First-principles data

YPt2Pd3 (C2/m), Ir substituting for Pt (next to 6 Pd and 6 Pt), 1 in 12 by r2SCAN+SOC -> density of states within about 0.4 eV of the Fermi level 0.735 states/eV per atom
MgS3Te2Zn4 (#160) by DFT (r2SCAN) -> lattice constant a 4.043 Å, lattice constant c 50.41 Å
V5Mo4Rh (P4/mmm), (110) surface, 4.3 Å film by MACE-MPA-0 (machine-learned potential) -> surface energy 2.40 J/m2
La2GeI2 (R-3m), sheet, 1 layer by HSE06+D3 -> mean distance to the nearest neighbour 3.167 Å, height between the outermost atoms 7.450 Å, lattice constant a 4.476 Å
Bi4CaCs4Mg2Sr (#121) by DFT (r2SCAN) -> formation energy -0.76 eV/atom
Sr2TiSnO6 (Fm-3m) by SCAN -> formation energy -3.02 eV/atom
Br2CaH2O2Pb (#8) by DFT-PBEsol -> transverse speed of sound in a polycrystal 1.580 km/s, elastic Debye temperature 202.2 K
CdI2-type Se2Sn by rSCAN -> calculated band gap 0.91 eV [measured: band gap = 1.23 eV (piezoreflectance and absorption)]
Sc5Co2Ag (Fmmm), neutral Ag vacancy, 32-atom cell by DFT (r2SCAN) -> mean outward shift of the defect site's first shell of neighbours -0.004 Å, largest shift of a host atom 0.045 Å
HfMgSc2 (#166) by DFT (LDA) -> density of states within about 0.4 eV of the Fermi level 1.284 states/eV per atom
Mg3Nb6O11 (#164), vanadium at the Mg position (4-fold site), substituted fraction x = 1/6 by hybrid DFT (HSE06) (remark: doubtful: the moment doesn't fit the electron count, so bands are partly filled on this k-mesh) -> calculated widest gap near the Fermi level 0.595 eV, calculated gap between filled and empty levels 0.000 eV, net spin moment of the cell 1.5 μB, largest spin moment on one atom 1.831 μB
Al8Ir2Mo (#71), neutral vacancy on the Mo sublattice (V_{Mo}), 44-site supercell, all Δμ = 0 relative to the elemental phases by DFT-PBEsol -> formation energy 1.07 eV
F6NiRh (#148), Cu at the Ni position (Cu_{Ni}), substituted fraction x = 1/4 by DFT (r2SCAN) -> substitution energy 1.31 eV
Nb5Ta7 (#65), Zr at the Nb position (Zr_{Nb}) (site 3 of 3), substituted fraction x = 1/10 by hybrid DFT (HSE06) -> density of states within about 0.4 eV of the Fermi level 1.136 states/eV per atom
Pd3Ta2 (110) (#139), film 6.0 angstroms in thickness by DFT-PBEsol -> surface energy 2.39 J/m2
BaO4Y2 (#63), Ac at the Ba position (Ac_{Ba}), substituted fraction x = 1/4 by r2SCAN+SOC -> substitution energy 0.05 eV